formula; symmetry; system; theory; result; experiment
Ga₆IrBa; P4/mmm; lanthanum substitutional on barium (La(Ba)), 1 in every 4 substituted; r2SCAN; energy of substitution -0.8 eV; -
Au₇K₄Ge₂; R3̄m; -; r2SCAN; "unit cell dimension a 6.508 Å; unit-cell edge length c 28.04 Å"; a = 6.411, c = 27.912 Å (diffraction)
PtNi6AgAl8; Cmmm; -; PBEsol; density of states N(E) averaged over approximately EF ± 0.4 eV 0.391 states/eV per atom; -
Pt₈Mn; I4/mmm; neutral manganese-on-platinum antisite (Mn(Pt)) (next to 1 Mn and 11 Pt), 27-atom host supercell; PBEsol+DMFT; "max. long-lived d moment (PM state) 3.995 μB; highest instantaneous on-site magnetic moment of the d electrons 4.098 μB"; -